Al2Ga2P3As (Pm, monoclinic), biaxially strained by +1.2% in the (100) plane by PET-OMAD-S (machine-learned potential) => V/N 21.3 Å³/atom
Si2GeO6 (C222, orthorhombic), biaxially strained by +1.5% in the (001) plane by SevenNet-l3i5 (machine-learned potential) => V/N 15.0 Å³/atom
Mo4SSe7 (P3m1), +1% biaxial strain in the (0001) plane by rev-vdW-DF2 => V/N 20.5 Å³/atom
GaInO3 (P6_3/mmc, hexagonal) by SevenNet-0 (machine-learned potential) => V/N 12.0 Å³/atom; vs measured: volume 11.42 Å³/atom (diffraction)
cadmoselite (cadmium(II) selenide) by Stillinger-Weber (force field) => V/N 27.7 Å³/atom; vs measured: volume 28.05 Å³/atom (diffraction)
Co2Mo2TiSi3 (Cmcm, orthorhombic), at p = 4 GPa by GGA-PBEsol => V/N 12.6 Å³/atom
Co7Mo3Nb3 (R3m, rhombohedral), uniaxially strained by -2% along [0001] by GGA-PBE => V/N 13.0 Å³/atom
Al2CuO2S2 (Imma, orthorhombic), uniaxially strained by +0.5% along [010] by SevenNet-l3i5 (machine-learned potential) => V/N 12.9 Å³/atom